tetragonal Ca3PbF8 in P4/mmm, tetragonal
functional: PBE
hole effective mass mh* harmonically averaged over directions: 3.103 m₀
isotropic shear modulus μ (Hill approximation): 32.28 GPa
modulus of elasticity (Hill average): 84.51 GPa
elastic modulus C11: 110.4 GPa
elastic modulus C12: 62.68 GPa

rhombohedral Sc2AlBiO6 in R3, rhombohedral
functional: PBE
hole effective mass mh* harmonically averaged over directions: 2.739 m₀

tetragonal NaMnBi in P4/nmm, tetragonal, ε_biax = -0.75% in the (110) plane
functional: r2SCAN
hole effective mass mh* harmonically averaged over directions: 0.263 m₀
maximum local spin moment: 4.185 Bohr magnetons
strain-induced change in total energy: 0.504 meV per atom
average in-plane stress (tensile positive): -0.423 GPa
experiment: unstrained NaMnBi (P4/nmm): ordered moment 4.5 μB (for Mn, give or take 0.1, at 16 K, by neutron diffraction)

monoclinic ordered Hf0.5Ti0.5Cl4 in P2, monoclinic
functional: r2SCAN
remark: doubtful
hole effective mass mh* harmonically averaged over directions: 2.014 m₀

monoclinic Na3AgH4O4 in Cm, monoclinic
functional: RPBE
remark: doubtful
hole effective mass mh* harmonically averaged over directions: 2.789 m₀

tetragonal ordered PbZr0.5Ti0.5O3 in P4/mmm, tetragonal
functional: r2SCAN
hole effective mass mh* harmonically averaged over directions: 0.474 m₀

rhombohedral GeSi6C7 in R3m, rhombohedral, in the SnSi6C7 lattice
functional: PBE
hole effective mass mh* harmonically averaged over directions: 0.633 m₀

Mg3Zn2O5 in R-3m, -1.5% uniaxial strain along [0001]
functional: PBE
hole effective mass mh* harmonically averaged over directions: 1.192 m₀
strain-induced change in total energy: 2.025 meV per atom
uniaxial normal stress (compression negative): -4.138 GPa

trigonal YScGaN3 in P3m1, trigonal, uniaxially strained by -1% along [11-20]
functional: revPBE
hole effective mass mh* harmonically averaged over directions: 0.652 m₀

monoclinic GeSiN2O in Cc, monoclinic, ε_biax = +1.5% in the (100) plane
functional: GLLB-SC
remark: doubtful
hole effective mass mh* harmonically averaged over directions: 6.118 m₀

monoclinic ordered W0.5Mo0.5Te1.25S0.25Se0.5 in Cm, monoclinic, ε_biax = +2.4% in the (100) plane
functional: r2SCAN+rVV10
hole effective mass mh* harmonically averaged over directions: 1.021 m₀
strain-induced change in total energy: 14.78 meV per atom
average in-plane stress (tensile positive): 4.078 GPa

CrRuO3 in R3c
functional: SCAN
remark: not the ground state; doubtful
hole effective mass mh* harmonically averaged over directions: 2.461 m₀

monoclinic ordered CuIn0.75Ga0.25O2 in P2/m, monoclinic, uniaxially strained by +3% along [100]
functional: LDA
remark: doubtful: the gap is so narrow that the bands may be inverted
hole effective mass mh* harmonically averaged over directions: 1.476 m₀

monoclinic Li2CuTeS3I in Cm, monoclinic, ε_biax = -1% in the (010) plane
functional: PBEsol
hole effective mass mh* harmonically averaged over directions: 0.803 m₀

monoclinic CsRbLi4Cl6 in C2/m, monoclinic
functional: PBE
hole effective mass mh* harmonically averaged over directions: 1.276 m₀

cubic Ba2ZrSnO6 in Fm-3m, cubic
functional: r2SCAN
remark: doubtful
hole effective mass mh* harmonically averaged over directions: 1.230 m₀

trigonal ScBN2 in P3m1, trigonal
functional: r2SCAN
hole effective mass mh* harmonically averaged over directions: 1.191 m₀

trigonal ordered Cd0.5Zn0.5S in P3m1, trigonal, ε_biax = +1% in the (0001) plane
functional: mBJ
hole effective mass mh* harmonically averaged over directions: 0.739 m₀

trigonal ordered In0.5Al0.5N in P3m1, trigonal, in the GaAlN2 lattice
functional: r2SCAN
hole effective mass mh* harmonically averaged over directions: 0.671 m₀

NiWO4 in P2/c, -0.75% biaxial strain in the (001) plane
functional: PBE
remark: doubtful
hole effective mass mh* harmonically averaged over directions: 1.726 m₀

La3AgGeS7 in P63, +1% biaxial strain in the (0001) plane
functional: PBE
hole effective mass mh* harmonically averaged over directions: 1.129 m₀
strain-induced change in total energy: 1.297 meV per atom
average in-plane stress (tensile positive): 0.950 GPa

In2GaAlO6 in R3
functional: LDA
hole effective mass mh* harmonically averaged over directions: 1.666 m₀

MoSTe, sheet, +2% uniaxial strain along a shortest lattice vector, other dimensions held
functional: PBEsol
hole effective mass mh* harmonically averaged over directions: 3.138 m₀
strain-induced change in total energy: 4.292 meV per atom
2D uniaxial stress σ (positive in tension): 2.087 N/m

rhombohedral ordered Na0.5Li0.5Cl0.5Br0.5 in R3m, rhombohedral, uniaxially strained by -1.5% along [0001]
functional: PBE
remark: doubtful
hole effective mass mh* harmonically averaged over directions: 1.052 m₀